{"formula": "rhombohedral BiSb₃Te₆", "sg": "R3m", "case": "[11̄00] axis strained uniaxially by +1%", "xc": "PBE+D3(BJ)", "volume [Å^3/atom]": 32}
{"formula": "monoclinic Li₃Mg₂Bi₂", "sg": "C2/m", "xc": "PET-MAD-S 1.6 (machine-learned potential)", "volume [Å^3/atom]": 24}
{"formula": "Cs2Se3", "sg": "Cmc21", "xc": "DFT (r2SCAN)", "G_Hill [GPa]": 6.39, "Young's modulus (Voigt–Reuss–Hill average) [GPa]": 16.30, "Voigt-Reuss-Hill Poisson ratio ν_VRH": 0.276, "longitudinal wave speed cL in a polycrystal [km s⁻¹]": 2.193, "aggregate shear-wave velocity VS [km s⁻¹]": 1.220}
{"formula": "orthorhombic Mn₃CoNi₈", "sg": "Pmmm", "xc": "DFT (PBEsol)", "formation energy per atom [eV atom⁻¹]": -0.1}
{"formula": "orthorhombic ordered PbZr₀.₅Ti₀.₅O₃", "sg": "Pmm2", "xc": "hybrid DFT (HSE06)", "calculated electronic band gap [eV]": 3.7}
{"formula": "zinc blende Si₀.₅Ge₀.₅", "sg": "F4̄3m", "case": "+2% axial strain along [111] at fixed cross-section", "xc": "hybrid DFT (HSE06)", "calculated electronic band gap [eV]": 1.1, "measured": "Si0.5Ge0.5 (alloy, amorphous): optical gap 1.43 eV (film, hydrogenated a-Si,Ge:H, about 50 at.% Ge, magnetron sputtered, Tauc plot)"}
{"formula": "orthorhombic BaPbZrHfO₆", "sg": "Pmm2", "case": "in the BaPbZrTiO₆ lattice", "xc": "DFT (PBE)", "hole effective mass (harmonic mean over directions) [m₀]": 0.560}
{"formula": "RuBi2FeO6", "sg": "C2/m", "xc": "vdW-DF-cx", "volume [Å^3/atom]": 12}
{"formula": "lonsdaleite germanium", "case": "(0001) in-plane biaxial strain of +2.4%", "xc": "DFT (PBEsol)", "a-axis length [angstrom]": 4.102, "cell parameter along the c axis [angstrom]": 6.559, "mass per unit volume [g/cm³]": 5.047, "avg. NN distance rNN [angstrom]": 2.483, "shortest Ge–neighbor distance in the first coordination shell [angstrom]": 2.483, "maximum distance from Ge to its first-shell neighbors [angstrom]": 2.499, "measured": "Ge (P63/mmc): a = 3.986, c = 6.577 Å (nanostructure, synchrotron X-ray diffraction); unstrained Ge (Fd-3m): density 5.4 g/cm³ (single crystal, 298 K)"}
{"formula": "orthorhombic TiO₂ (titanium(IV) oxide)", "sg": "Pnma", "xc": "DFT (PBEsol)", "remark": "doubtful", "a-axis length [angstrom]": 5.935}
{"formula": "hexagonal ordered W₂Ga₀.₅Al₀.₅C", "sg": "P6̄m2", "case": "[0001] axis strained uniaxially by -1%", "xc": "DFT (PBEsol)", "volume [Å^3/atom]": 13}
{"formula": "orthorhombic NaMgVO₄", "sg": "Cmcm", "xc": "DFT (PBEsol)", "hole effective mass (harmonic mean over directions) [m₀]": 2.616}
{"formula": "tetragonal ordered In₀.₅Ga₀.₅N", "sg": "I4̄2d", "xc": "DFT (PBEsol)", "volume [Å^3/atom]": 13}
{"formula": "chalcopyrite lithium aluminum ditelluride", "xc": "DFT (PBEsol)", "hole effective mass (harmonic mean over directions) [m₀]": 0.396, "G_Hill [GPa]": 12.48, "Young's modulus (Voigt–Reuss–Hill average) [GPa]": 32.85, "elastic tensor component C11 [GPa]": 41.48, "elastic tensor component C12 [GPa]": 20.15}
{"formula": "rock-salt YSe", "sg": "Fm-3m", "xc": "PET-OMat-S (machine-learned potential)", "volume [Å^3/atom]": 24, "measured": "volume 23.76 Å³/atom (diffraction)"}
{"formula": "B1 aluminium nitride", "case": "(110) in-plane biaxial strain of -4.5%", "xc": "LAK", "volume [Å^3/atom]": 8, "measured": "unstrained AlN (P63mc): volume 10.43 Å³/atom (diffraction)"}
{"formula": "La2TaNbO8", "sg": "C2", "xc": "PET-OMat-S+D3(BJ) (machine-learned potential)", "volume [Å^3/atom]": 14}
{"formula": "MnFePtNi5", "sg": "Pmm2", "xc": "DFT (PBEsol)", "total magnetic moment per atom [μB/atom]": 1.2}
{"formula": "Cu4In3Sn", "sg": "Pmm2", "case": "-1.2% uniaxial strain along [001]", "xc": "DFT (r2SCAN)", "DOS within ~0.2 eV of EF [states/eV per atom]": 0.314, "longitudinal stress in uniaxial tension (+) or compression (−) [GPa]": -1.368}
{"formula": "ZrO2", "sg": "Pca21", "xc": "DFT-LDA", "remark": "doubtful", "average electron effective mass [m₀]": 1.93}
{"formula": "trigonal GaAl₂N₃", "sg": "P3m1", "case": "P3m1 ordering, 17% unlike pairs", "xc": "PBEsol+D3", "calculated Eg (direct) [eV]": 3.158, "measured": "GaAl2N3 (alloy, P63mc): band gap 4.87 eV (film, optical transmittance and reflectance)"}
{"formula": "Cd2SnO4", "sg": "Pbam", "xc": "MACE-MPA-0 (machine-learned potential)", "bulk modulus B [GPa]": 136}
{"formula": "monoclinic tantalum(IV) telluride", "sg": "C2/m", "xc": "PBE+D3(BJ)", "a-axis length [angstrom]": 14.50, "lattice constant b [angstrom]": 3.605, "cell parameter along the c axis [angstrom]": 9.247, "mass per unit volume [g/cm³]": 9.573, "avg. NN distance rNN [angstrom]": 2.739, "β angle of the conventional unit cell [deg]": 110.1, "measured": "a = 14.76, b = 3.63, c = 9.32 Å (X-ray diffraction at room temperature, on the paper's own axes), density 9.4 g/cm³"}
{"formula": "trigonal Al₈N₅P₃", "sg": "P3m1", "xc": "DFT (r2SCAN)", "formation energy per atom [eV atom⁻¹]": -1.0}